Task: estimate the SevenNet-0 (machine-learned potential) result for TiTa in Cmmm (+2% biaxial strain in the (001) plane) (remark: without LO-TO splitting).
Answer: highest phonon wavenumber at q = 0 (without LO–TO splitting) 140 1/cm

Q: What does DFT (PBE) give for CoZnTe2 in R-3m?
A: The B_0 is 57 GPa.

Task: estimate the DFT (PBE) result for WN in P63mc.
Answer: atomic volume 10 Å^3/atom
In the lab, WN (P-6m2) shows a volume of 10.23 Å³/atom (diffraction).

Task: estimate the PW91 result for Ga4PAsSb2 in #8 (+0.8% biaxial strain in the (001) plane).
Answer: E(ε) − E(0) 0.988 meV atom⁻¹ and direction-averaged in-plane stress σ_ip (positive for tension) 0.843 GPa